Experimentally, FeRbCl3 (P63/mmc) has an ordered moment of 2 μB (for Fe, 1.6 K, neutron powder diffraction).
Q: What does r²SCAN give for FeRbCl3 (Pm-3m)?
A: The electronic DOS in a window of about ±0.4 eV centered on the Fermi energy is 0.832 states/eV per atom, the modulus of rigidity (Hill average) is 21.96 GPa, the Young's modulus (Voigt–Reuss–Hill average) is 55.58 GPa, the largest single-site spin moment (m_max) is 3.526 μ_B, the ν_VRH is 0.266 and the longitudinal sound speed in the polycrystalline material is 4.479 km/s.

Q: What does PBEsol give for Bi2In8Ag (C2/m) (-1.2% biaxial strain in the (100) plane)?
A: The electronic DOS in a window of about ±0.4 eV centered on the Fermi energy is 0.451 states/eV per atom and the average in-plane stress (σxx + σyy)/2 (tensile > 0) is -0.450 GPa.

Q: What does PBEsol give for Sn4Pd5Ag3Zr4 (P-43m)?
A: The electronic DOS in a window of about ±0.4 eV centered on the Fermi energy is 0.349 states/eV per atom.

Q: What does PBEsol give for IrPtCuAl3 (Cmmm)?
A: The electronic DOS in a window of about ±0.4 eV centered on the Fermi energy is 0.304 states/eV per atom.

Q: What does LDA give for In4SiS3 (Pmmm)?
A: The electronic DOS in a window of about ±0.4 eV centered on the Fermi energy is 0.303 states/eV per atom.

Task: estimate the r²SCAN-L result for AgAuCu4 (C2/m).
Answer: electronic DOS in a window of about ±0.4 eV centered on the Fermi energy 0.278 states/eV per atom

Task: estimate the LDA result for Al6Ga2N4Sb3As (Cm).
Answer: electronic DOS in a window of about ±0.4 eV centered on the Fermi energy 0.251 states/eV per atom

Task: estimate the r²SCAN result for Gd2BaTe3 (C2/m).
Answer: electronic DOS in a window of about ±0.4 eV centered on the Fermi energy 0.789 states/eV per atom and largest single-site spin moment (m_max) 7.201 μ_B

Task: estimate the MVS result for Au2Pd (Cmmm).
Answer: electronic DOS in a window of about ±0.4 eV centered on the Fermi energy 0.328 states/eV per atom

Q: What does optB88-vdW give for CrMo2WC4 (Imm2) (Imm2 order with 67% unlike pairs)?
A: The electronic DOS in a window of about ±0.4 eV centered on the Fermi energy is 0.269 states/eV per atom.

Task: estimate the vdW-DF-cx result for Ni4PtCoW6 (Amm2) (-4.5% biaxial strain in the (100) plane, other dimensions held).
Answer: electronic DOS in a window of about ±0.4 eV centered on the Fermi energy 0.744 states/eV per atom

Task: estimate the r²SCAN+rVV10 result for Mn2Fe2Pt4Ni5 (Cm).
Answer: electronic DOS in a window of about ±0.4 eV centered on the Fermi energy 0.580 states/eV per atom, spin polarization near the Fermi level -42.55 % and largest single-site spin moment (m_max) 3.814 μ_B

Q: What does r²SCAN give for Pt5V3 (Cmmm)?
A: The electronic DOS in a window of about ±0.4 eV centered on the Fermi energy is 1.006 states/eV per atom.

Task: estimate the M11-L result for Co4V3HfSi4 (Pm).
Answer: electronic DOS in a window of about ±0.4 eV centered on the Fermi energy 0.569 states/eV per atom

Q: What does LDA give for Ga6Co5Os (Immm)?
A: The electronic DOS in a window of about ±0.4 eV centered on the Fermi energy is 0.506 states/eV per atom.

Task: estimate the r²SCAN result for Ti4Ru3Cu (Fmmm).
Answer: electronic DOS in a window of about ±0.4 eV centered on the Fermi energy 0.574 states/eV per atom and E − E(Pmmm ordering) 3.998 meV per atom

Task: estimate the r²SCAN result for Ga2MnSbO8 (Cmmm) (at 20 GPa).
Answer: electronic DOS in a window of about ±0.4 eV centered on the Fermi energy 0.195 states/eV per atom, spin polarization near the Fermi level 78.61 % and largest single-site spin moment (m_max) 2.233 μ_B

Q: What does r²SCAN give for CoCuSb2O7 (C2) (at 8 GPa)?
A: The electronic DOS in a window of about ±0.4 eV centered on the Fermi energy is 0.207 states/eV per atom, the spin polarization near the Fermi level is -74.35 % and the largest single-site spin moment (m_max) is 2.742 μ_B.

Task: estimate the PBEsol result for Ni4Sc8AgLi3 (I4/mmm).
Answer: electronic DOS in a window of about ±0.4 eV centered on the Fermi energy 0.854 states/eV per atom

Q: What does r²SCAN+D3(BJ) give for WTiZr2S8 (P-3m1)?
A: The electronic DOS in a window of about ±0.4 eV centered on the Fermi energy is 0.253 states/eV per atom.

Q: What does r²SCAN+D3(BJ) give for VSeS (Pm) (spins alternating (010) planes)?
A: The electronic DOS in a window of about ±0.4 eV centered on the Fermi energy is 0.541 states/eV per atom and the largest single-site spin moment (m_max) is 0.902 μ_B.

Q: What does AM05 give for La3Ni2O6 (I4/mmm)?
A: The electronic DOS in a window of about ±0.4 eV centered on the Fermi energy is 0.665 states/eV per atom.

Task: estimate the r²SCAN+rVV10 result for GaAlAg4Y6 (C2/m) (+0.8% biaxial strain in the (010) plane).
Answer: electronic DOS in a window of about ±0.4 eV centered on the Fermi energy 0.730 states/eV per atom

Q: What does PBEsol give for HfTiIr4Zn2 (I-4m2) (-0.8% biaxial strain in the (001) plane)?
A: The electronic DOS in a window of about ±0.4 eV centered on the Fermi energy is 0.354 states/eV per atom, the strain energy is 0.990 meV per atom and the average in-plane stress (σxx + σyy)/2 (tensile > 0) is -0.890 GPa.

Task: estimate the optPBE-vdW result for AlAg2ZnBa4 (Pmm2) (Pmm2 order with 0% unlike pairs).
Answer: electronic DOS in a window of about ±0.4 eV centered on the Fermi energy 0.866 states/eV per atom

Q: What does r²SCAN give for Cu2Ir4TiZr (P4/mmm) (at 8 GPa)?
A: The electronic DOS in a window of about ±0.4 eV centered on the Fermi energy is 0.689 states/eV per atom.

Task: estimate the LDA result for Sn5S7 (P-3m1).
Answer: electronic DOS in a window of about ±0.4 eV centered on the Fermi energy 0.380 states/eV per atom

Q: What does HSE03 give for PuAl3 (Pm-3m) (+4.5% biaxial strain in the (001) plane) (remark: doubtful: the cells may be in different spin or electronic states, so their differences needn't come from the stated change)?
A: The electronic DOS in a window of about ±0.4 eV centered on the Fermi energy is 0.365 states/eV per atom.

Task: estimate the PBEsol result for NiCu6Fe2Sc3 (R-3m).
Answer: electronic DOS in a window of about ±0.4 eV centered on the Fermi energy 0.793 states/eV per atom, spin polarization near the Fermi level -21.87 % and largest single-site spin moment (m_max) 2.232 μ_B

Task: estimate the LDA result for Ta3ZrBe8 (Fmmm).
Answer: electronic DOS in a window of about ±0.4 eV centered on the Fermi energy 0.385 states/eV per atom

Q: What does r²SCAN give for Cu3AsSeS3 (Ama2)?
A: The electronic DOS in a window of about ±0.4 eV centered on the Fermi energy is 0.220 states/eV per atom and the E − E(Cm ordering) is 3.277 meV per atom.

Task: estimate the r²SCAN+SOC result for Pd5Lu2B4 (Fmmm).
Answer: electronic DOS in a window of about ±0.4 eV centered on the Fermi energy 0.471 states/eV per atom